{"formula": "polar orthorhombic hafnium oxide", "sg": "Pca21, orthorhombic", "case": "+1.2% (001) biaxial strain", "xc": "GGA-PBEsol", "mean atomic volume [Å^3/atom]": 11, "measured": "unstrained HfO2 (P21/c): volume = 11.53 Å³/atom (diffraction)"}